| Formula | Symmetry | System | Functional | Remark | Calculated electronic band gap [eV] | measured |
|---|---|---|---|---|---|---|
| ordered Ga0.75Al0.25P | R3m | - | HSEsol | - | 2.14 | - |
| ordered In0.5Ga0.5P0.5As0.5 | R3m | +1.5% uniaxial strain parallel to [0001] | HSEsol | - | 0.53 | - |
| YIn2N3 | P-3m1 | on the lattice of YSc2N3 | PW91 | - | 1.22 | - |
| ordered ZnS0.75Se0.25 | Pm | - | DFT (PBEsol) | - | 1.76 | - |
| h-BN | P63/mmc | +1% biaxial strain in the (0001) plane, other dimensions held | non-SCC DFTB+LJ (tight binding) | - | 3.37 | unstrained BN (hexagonal, P63/mmc): band gap 6.0 eV |
| ordered GaSb0.75As0.25 | Cm | - | MS2 | - | 0.00 | GaSb0.75As0.25 (alloy, F-43m): band gap 0.68 eV (polycrystal, 300 K, optical) |
| α-NaMnO2 | C2/m | - | PBE+U | not the ground state | 1.93 | - |
| LiAgCl2 | R-3m | -0.8% uniaxial strain along [1-100] | HSE06@PBE | - | 4.14 | - |
| MgGeN2 | R3m | - | GW (G0W0@PBEsol) | - | 1.34 | MgGeN2 (Pna21): band gap 4.28 eV (film, optical transmittance) |
| marcasite-type RuTe2 | Pnnm | - | HSEsol | - | 1.02 | RuTe2 (phase not stated): band gap 0.25 eV (thermal gap) |
| HfPtZr2Te8 | - | sheet | HSE03 | - | 0.00 | - |
| Sb2Te3 | - | sheet, +3% biaxial strain in its plane | HSE06 hybrid DFT | - | 0.76 | - |
| PdPb2 | I4/mcm | -1.5% uniaxial strain along [001] | r2SCAN meta-GGA | - | 0.00 | unstrained PdPb2 (I4/mcm): band gap 0 eV (a metal, no gap) |
| W3MoSe6Te2 | Pm | -1.6% biaxial strain in the (001) plane | HSE06@PBE | - | 1.23 | - |
| ordered Ga0.5Al0.5Sb | Cm | - | DFT (PBE) | - | 0.63 | - |
| CuPt-ordered Ga2PAs | R3m | - | HSE06 hybrid DFT | - | 1.93 | GaP0.5As0.5 (alloy, F-43m): band gap 2.05 eV |
| alpha-quartz SiO2 | P3_221 | - | PBE0@PBE | - | 8.30 | band gap 9.0 eV (quartz, approximate) |
| ordered Ge0.1Si0.9 | Cm | +2% uniaxial strain parallel to [010] | GFN1-xTB (tight binding) | - | 0.36 | - |
| RbAu3S2 | C2/m | -2.25% uniaxial strain parallel to [010] | DFT (PBE) | - | 1.38 | - |
| ordered In0.25Al0.75N | P3m1 | cell parameters taken from GaAl3N4 | HSE06 hybrid DFT | - | 2.79 | - |
| Cs2LiSbCl6 | P4/mmm | cell parameters taken from Cs2LiSbBr6 | DFT-LDA | - | 0.69 | - |
| GeSi3 | R3m | - | GW (G0W0@PBE) | - | 1.02 | - |
| 1T-HfS2 | P-3m1 | -3% (0001) biaxial strain | PBE0 | - | 2.21 | unstrained HfS2 (1T layered, P-3m1): band gap 2.0 eV |
| rock-salt PbTe | - | +1.5% uniaxial strain parallel to [001] | GW (G0W0@PBE) | - | 1.16 | unstrained PbTe (rock salt, Fm-3m): band gap 0.19 eV (4 K, earlier experiment) |
| K5NaSe3 | P-62m | - | HSE06@PBE | - | 2.01 | - |
| cubic AlP | - | - | GLLB-SC | - | 2.77 | band gap 2.45 eV (zincblende, 298 K, indirect) |
| In2GaN3 | Cm | - | DFT (PBEsol) | doubtful: the gap is so narrow that the bands may be crossed or inverted | 0.14 | - |
| Sr2BiNbO6 | I4/m | - | HSE06 hybrid DFT | - | 3.10 | - |
| GeBiInTe4 | - | two-dimensional structure | PBE0 | - | 1.40 | - |
| IrCu3Al8 | C222 | -1.5% (010) biaxial strain | r2SCAN meta-GGA | - | 0.00 | - |
| t-ZrO2 | - | - | WC | - | 3.93 | band gap 5.8 eV (tetragonal) |
| MoMnO4 | Cmmm | - | RPBE | - | 0.00 | - |